Calculated properties

Formula & Space group & Case & Functional & Remark & Result & experimental value \\
\hline
SnGaCo2Fe8 & I4/mmm & - & PBEsol+DMFT & - & maximum long-time d-shell magnetic moment in the paramagnetic phase 2.363 μB; largest instantaneous d-electron local moment 2.658 μB & - \\
IrLaGe & I4_1md & - & vdW-DF-cx & doubtful: it includes the strain energy of another functional's geometry & formation energy -0.77 eV atom⁻¹ & - \\
Hg7S5Te2 & R3m & - & PET-MAD-S 1.6 (machine-learned potential) & - & formation energy -0.19 eV atom⁻¹ & - \\
Ba5SrO2S4 & C2/m & - & hybrid DFT (HSE06) & - & average volume per atom 27.7 Å³/atom & - \\
M-TaYO4 & C2/c & at a pressure of 4.5 GPa & hybrid DFT (HSE06) & - & calculated VBM–CBM gap 5.74 eV & TaYO4 (C2/c) at ambient pressure: band gap 5.0 eV (transmittance) \\
NbTaBaO6 & Cm & - & r²SCAN+SOC & - & calculated VBM–CBM gap 4.08 eV & - \\
TaInO4 & Cmmm & - & HISS & - & lowest optical-branch frequency at the BZ center (negative for an imaginary mode) 57.14 1/cm & - \\
SnSrS2 & Pm & - & DFT (PBEsol) & - & formation energy -1.35 eV atom⁻¹ & - \\